We ran vdW-DF2 on Hg₃ZnSTeSe₂ in Amm2 (remark: without LO-TO splitting) and found that its top optical phonon is 188 cm⁻¹.
We ran PET-OMAD-S (machine-learned potential) on the scandium indium germanide Sc₅In₄Ge in P4/mmm (remark: without LO-TO splitting) and found that its top optical phonon is 227 cm⁻¹.
We ran MACE-MPA-0 (machine-learned potential) on ScCd3AlO6 in R3m (remark: without LO-TO splitting) and found that its top optical phonon is 634 cm⁻¹.
We ran r²SCAN on SiO2 in I41/amd (started as anatase) (remark: without LO-TO splitting) and found that its top optical phonon is 942 cm⁻¹. In experiments on SiO2 (P42/mnm), the highest zone-centre phonon is 966.2 cm⁻¹ (Raman).
When C10H8Cl2F2N2Pt in P-1 is calculated with PET-OMAD-S+D3(BJ) (machine-learned potential) (remark: without LO-TO splitting), the top optical phonon is 3133 cm⁻¹.
When the potassium tungsten oxide K₄WO₅ in I4 is calculated with SevenNet-l3i5 (machine-learned potential) (remark: without LO-TO splitting), the top optical phonon is 766 cm⁻¹.
When the cobalt iridium silicide CoIr₅Si₃ in I-4m2 is calculated with r²SCAN (remark: doubtful: the run may have ended in a false, metastable or unconverged electronic or spin state; without LO-TO splitting), the top optical phonon is 399 cm⁻¹.
When the Co-Ni compound CoNi₃ in I4/mmm is calculated with PET-OMat-S (machine-learned potential) (remark: without LO-TO splitting), the top optical phonon is 275 cm⁻¹.
We ran SevenNet-l3i5 (machine-learned potential) on Na3In3Ga2N6 in P-6 (remark: without LO-TO splitting) and found that its top optical phonon is 563 cm⁻¹.
When C₉H₆FeO₈ in P-1 is calculated with rVV10 (remark: without LO-TO splitting), the top optical phonon is 3106 cm⁻¹.
We ran SevenNet-0 (machine-learned potential) on CoNi₃Ge₂Si₂ in Amm2 (remark: without LO-TO splitting) and found that its top optical phonon is 384 cm⁻¹.
When C₁₇H₁₀FN₃O₂ in P-1 (pressurized to 1.5 GPa) is calculated with rVV10 (remark: without LO-TO splitting), the top optical phonon is 3210 cm⁻¹.
We ran PET-MAD-S 1.6 (machine-learned potential) on In₆P₃NSb₂ in P3m1 (remark: without LO-TO splitting) and found that its top optical phonon is 523 cm⁻¹.
We ran MACE-MPA-0 (machine-learned potential) on the cesium molybdenum sulfide Cs₄MoS₄ in P-43m (remark: without LO-TO splitting) and found that its top optical phonon is 318 cm⁻¹.
We ran rVV10 on the zirconium titanium sulfide ZrTi₃S₈ in R-3m (remark: without LO-TO splitting) and found that its top optical phonon is 341 cm⁻¹.
We ran vdW-DF2 on Lu in P6₃/mmc (+1.5% axial strain along [11-20] at fixed cross-section) (remark: without LO-TO splitting) and found that its top optical phonon is 115 cm⁻¹.